First-principles data

Crystal; Space group; System; Functional; Average volume per atom [Å3/atom]; measured
RuPdP; F-43m; -; DFT-r2SCAN; 14.3; -
cadmium germanium phosphide chalcopyrite; -; -; DFT-HSE06; 22.5; volume = 22.15 Å³/atom (diffraction)
NbZn2Tl; P4/mmm; -; DFT-HSE06; 17.2; -
AsCu3; Pm-3m; -; DFT-PBEsol; 12.7; AsCu3 (P-3c1): volume = 13.48 Å³/atom (diffraction)
CoWS2Se2; P-3m1; -; rev-vdW-DF2; 17.4; -
MgHg3S3Te; P3m1; -; DFT-r2SCAN; 27.5; -
LaPdAuSn2; P4/nmm; +1.5% uniaxial strain along [110]; DFT-PBEsol; 22.9; -
VRu7; Fm-3m; -; DFT-r2SCAN; 13.5; -
FeCo5Al4; P4/mmm; -; DFT-PBEsol; 11.2; -
LuCoGa5; P4/mmm; -0.8% uniaxial strain along [110]; MACE-MPA-0 (machine-learned potential); 16.9; -
Rh3NiAl6; Amm2; -; PET-OMat-S (machine-learned potential); 13.8; -
MgSc2SiS6; R-3; -; DFT-PBEsol; 19.1; -
Ba2N6BrCl; Pm; -; DFT-r2SCAN; 20.1; -
FePt6Pd; I4/mmm; -; DFT-PBEsol; 14.6; -
SnZr3S4Se4; P3m1; -; r2SCAN+D3(BJ); 24.5; -
V2CrFe; Fm-3m; -; OFR2; 11.6; -